| Compound | Space group | Case | expt. | Method | Atomic volume [Å^3/atom] |
|---|---|---|---|---|---|
| Ba3ZrO5 | P4/mmm | - | - | r²SCAN | 18 |
| Bi2NaSbO6 | Pbcn | NM calculation | - | r2SCAN+rVV10 | 15 |
| silver indium disulfide (AgInS2) | P6_3mc | - | AgInS2 (R-3m): volume 19.76 Å³/atom (diffraction) | r²SCAN | 22 |
| Cd2MgTe3 | Cmc2_1 | - | - | HSE06 | 35 |
| RhCo2Sb3 | Immm | - | - | r2SCAN+rVV10 | 17 |
| Ga6Fe8Mn2Cd5S28 | I-42m | - | - | r²SCAN | 22 |
| B19 TiNi | Pmma | - | TiNi (P21/m): volume 13.64 Å³/atom (diffraction) | r²SCAN | 13 |
| RuSnBaO5 | R3m | - | - | r²SCAN | 13 |